Computed values

When the NaCl-type CsI (110) surface (13.9 Å thick film) is calculated with PBE, the calculated band gap E$_g$ is 3.39 eV. In experiments on CsI (B2 (CsCl type), Pm-3m), the band gap is 6.4 eV (at zero pressure).

We ran PBEsol on the SrAlGeH (11$\bar{2}$0) surface (#156) (8.5 Å thick film) and found that its CBM depth below vacuum is 3.49 eV.

When Li4SeSO8 (#2) is calculated with r2SCAN, the mixing energy relative to Li$_2$SO$_4$ and Li$_2$SeO$_4$ in the P21/c structure is 2.675 meV atom⁻¹.

When a substitutional aluminum impurity at the germanium site (AlGe) in Ge$_2$As$_2$Te$_5$ (#164) (1 out of 8) is calculated with LDA (remark: doubtful: it includes the strain energy of another functional's geometry), the ΔE$_{sub}$ is -0.38 eV.

When an isolated sheet of Sn$_3$S$_2$Se$_4$ (#146) (1-layer) is calculated with PBE+D3(BJ) (remark: doubtful), the ionization potential is 6.20 eV.

When the AuCuSb$_2$ (10$\bar{1}$0) surface (#164) (11.1 Å thick film) is calculated with PBEsol, the mean nearest-neighbour (NN) spacing is 2.640 Å, the film thickness measured between the outermost atomic centers is 9.648 Å and the minimum distance between any two atoms is 2.597 Å.

We ran PET-MAD-S 1.6 (machine-learned potential) on LiAg (P4/mmm) and found that its volume per atom is 15.6 Å³/atom. When LiAg (Pm-3m) is measured, the volume is 15.90 Å³/atom (diffraction).

When the YZrPt$_2$ (010) surface (#38) (3.5 Å thick film) is calculated with PW91 (remark: doubtful: it includes the strain energy of another functional's geometry), the surface formation energy is 1.54 J/m2.

We ran MACE-MPA-0 (machine-learned potential) on the (11-20) surface of ZrWC2 (P-6m2) (7.6 Å film) and found that its surface formation energy is 2.53 J/m2.

We ran HSE06 on the KScBr$_4$ (010) surface (#65) (21.2 Å thick film) and found that its calculated band gap E$_g$ is 3.76 eV.

We ran WC on the HfZrSi$_2$ (010) surface (#11) (3.8 Å thick film) and found that its electron work function is 3.75 eV.

We ran PBEsol on InCu$_3$O$_2$ (#166) and found that its mean density of states in a window of roughly ±0.2 eV centred on E$_F$ is 0.089 states/eV per atom.

When the HfN (10$\bar{1}$0) surface (#194) (10.9 Å thick film) is calculated with r2SCAN, the electron work function is 3.96 eV. In the lab, HfN (Fm-3m) shows a work function of 3.7 eV.

When In$_9$AlGa$_2$Se$_{12}$ (#157) is calculated with vdW-DF2, the CBM effective mass is 0.08 m_e.

When RuCoAl$_2$ (#123) is calculated with PBEsol, the Debye characteristic temperature from elastic data is 577.9 K.

When the K$_3$SbS$_4$ (001) surface (#217) (15.3 Å thick film) is calculated with PBEsol, the CBM depth below vacuum is 3.68 eV.

We ran LDA on a (10$\bar{1}$0)-oriented film of Zr (~11 Å thick, outermost Zr replaced by Ti) and found that its net magnetic moment μ is 0.00 μ_B/atom.

When c-Si is calculated with LDA, the calculated band gap E$_g$ is 0.46 eV. Experiment gives it a band gap of 1.12 eV (cubic, 298 K).

When a neutral antimony-site vacancy (VSb) in BSbO$_4$ (#82) (24-atom supercell, elemental reference states) is calculated with PBEsol, the formation enthalpy is 10.64 eV.

We ran PBEsol on the (100) surface of MoSi2-type Zr2Pd (I4/mmm) (6.6 Å film) and found that its surface formation energy is 2.07 J/m2.

We ran r2SCAN on a substitutional aluminum impurity at the gallium site (AlGa) (site 3 of 3) in InGa$_3$As$_2$Sb$_2$ (#156) (+1.6% (0001) epitaxial strain, dopant fraction 1/12) and found that its ΔE$_{sub}$ is -0.28 eV.

When the AlGaAs$_2$ (100) surface (#115) (14.3 Å thick film) is calculated with HSE06@PBE, the CBM depth below vacuum is 3.98 eV.

When Pb substituting for Na in NaMgBO3 (C2/c) (1 in 6) is calculated with r2SCAN, the ΔE$_{sub}$ is 4.17 eV.

We ran PBEsol on the TiMoSi$_4$ (110) surface (#22) (8.2 Å thick film) and found that its mean density of states in a window of roughly ±0.2 eV centred on E$_F$ is 0.523 states/eV per atom.

We ran PBE+D3(BJ) on an isolated sheet of CdCl$_2$ (#166) (1-layer) and found that its CBM depth below vacuum is 4.03 eV.

When TiAlO3 (#161) is calculated with r2SCAN+rVV10, the mean density of states in a window of roughly ±0.4 eV centred on E$_F$ is 0.477 states/eV per atom, the spin polarization near the Fermi level is 99.85 % and the largest local magnetic moment (spin contribution) is 0.901 μ_B.

When P substituting for Si (site 3 of 8) in Ge3Si4 (Cm) (6.25% P) is calculated with r2SCAN, the a is 12.91 Å, the b lattice parameter is 3.924 Å, the lattice constant c is 11.68 Å, the average nearest-neighbor distance at the 4-coordinate dopant site is 2.393 Å and the relative change in mean atomic volume is -0.473 %.

When the GaAl$_2$P$_3$ (010) surface (#9) (17.5 Å thick film) is calculated with HSE06@PBE, the calculated lowest direct bandgap is 2.354 eV.

When the wurtzite CdSe (10$\bar{1}$0) surface (#186) (11.2 Å thick film) is calculated with rSCAN, the ionization potential is 5.98 eV. In the lab, CdSe (P63mc) shows an ionisation energy of 6.6 eV (photoemission threshold).

We ran PBE on the HfSnO$_4$ (010) surface (#65) (6.9 Å thick film) and found that its CBM depth below vacuum is 4.96 eV.

We ran PBE on the MoAl$_5$ (10$\bar{1}$0) surface (#182) (12.7 Å thick film) (remark: doubtful: it includes the strain energy of another functional's geometry) and found that its surface formation energy is 1.92 J/m2.

We ran PBE on the Ga$_2$AlP$_3$ (100) surface (#119) (7.7 Å thick film) and found that its ionization potential is 5.44 eV.